monoclinic CrS was studied in B3LYP, where its lattice parameter a equals 4.147 Å, its lattice constant b equals 5.914 Å, its lattice parameter c equals 6.458 Å and its lattice angle β equals 108.06 degrees.

Within rev-vdW-DF2, monoclinic K$_{2}$AgIn$_{3}$Se$_{6}$ in C2/c, No. 15 is found to have a lattice parameter a of 11.743 Å, a lattice constant b of 11.735 Å, a lattice parameter c of 21.406 Å and a lattice angle β of 98.24 degrees.

Within revTPSS, ferroelectric NaNO$_{2}$ is found to have a lattice parameter a of 3.637 Å, a lattice constant b of 5.451 Å and a lattice parameter c of 5.584 Å. Experimentally, it has a = 3.518, b = 5.382, c = 5.535 Å (120 K, on the paper's own axes).

Within BEEF-vdW, tetragonal NH$_{6}$AsO$_{4}$ in I$\bar{4}$2d, No. 122 is found to have a lattice parameter a of 7.666 Å and a lattice parameter c of 8.135 Å. Experiment gives it a = 7.699 Å (298 K).

Within hybrid DFT (HSE06), orthorhombic K$_{4}$Nb$_{2}$S$_{11}$ in Pca2$_{1}$, No. 29 is found to have a lattice parameter a of 13.425 Å, a lattice constant b of 7.542 Å and a lattice parameter c of 18.300 Å. When it is measured, a = 13.107, b = 7.471, c = 17.966 Å (293 K, diffraction, on the paper's own axes).

triclinic LiSrAl$_{3}$N$_{4}$ in P$\bar{1}$, No. 2 was studied in LAK, where its lattice parameter a equals 5.863 Å, its lattice constant b equals 7.500 Å, its lattice parameter c equals 9.948 Å, its α equals 83.73 degrees, its lattice angle β equals 76.86 degrees and its unit-cell parameter γ equals 79.62 degrees.

fluorite-type LuH$_{2}$ was studied in revPBE+D3, where its lattice parameter a equals 4.945 Å. In experiments on it, a = 5.033 Å (cubic fluorite-type, powder).

Within optB86b-vdW, Ba in Im-3m is found to have a lattice parameter a of 4.893 Å. As measured, it has a = 5.015 Å (bcc).

Within DFT (PBE), trigonal Cs$_{3}$Sb$_{2}$I$_{9}$ in P$\bar{3}$m1, No. 164 is found to have a lattice parameter a of 8.663 Å and a lattice parameter c of 10.648 Å. When Cs3Sb2I9 (P-3m1) is measured, a = 8.435, c = 10.39 Å (diffraction).

perovskite SmCrO$_{3}$ was studied in DFT (PBEsol), where its lattice parameter a equals 5.498 Å, its lattice constant b equals 7.575 Å and its lattice parameter c equals 5.290 Å. In experiments on SmCrO3 (Pnma), a = 5.482, b = 7.632, c = 5.363 Å (orthorhombic perovskite, Pnma setting, powder XRD, on the paper's own axes).

paraelectric CsH$_{2}$PO$_{4}$ was studied in AM05, where its lattice parameter a equals 4.909 Å, its lattice constant b equals 6.409 Å, its lattice parameter c equals 8.199 Å and its lattice angle β equals 110.29 degrees. In experiments on it, a = 7.912, b = 6.383, c = 4.88 Å (X-ray diffraction, on the paper's own axes).

Ce1 Ru2 Si2 in I4/mmm was studied in HSE06+D3, where its lattice parameter a equals 4.155 Å and its lattice parameter c equals 9.546 Å. When Ce1 Ru2 Si2 (I4/mmm) is measured, a = 4.192, c = 9.78 Å (ThCr2Si2 type).

Within DFT (r2SCAN), ZrGeTe4 in Cmc21 is found to have a lattice parameter a of 4.032 Å, a lattice constant b of 16.774 Å and a lattice parameter c of 11.150 Å. In the lab, it shows a = 3.979, b = 15.93, c = 10.996 Å (150 K, diffraction, on the paper's own axes).

Within r2SCAN0, GdRu2 in P63/mmc is found to have a lattice parameter a of 5.255 Å and a lattice parameter c of 9.054 Å. When it is measured, a = 5.276, c = 8.904 Å (MgZn2 type (C14)).

monoclinic Pb$_{3}$BiV$_{3}$O$_{12}$ in Cc, No. 9 was studied in BLYP, where its lattice parameter a equals 11.187 Å, its lattice constant b equals 15.838 Å, its lattice parameter c equals 9.666 Å and its lattice angle β equals 125.36 degrees.

Within DFT (PBEsol), tetragonal Sm$_{2}$Ti$_{2}$O$_{5}$S$_{2}$ in I4/mmm, No. 139 is found to have a lattice parameter a of 3.800 Å and a lattice parameter c of 22.849 Å. As measured, it has a = 3.819, c = 22.964 Å (diffraction).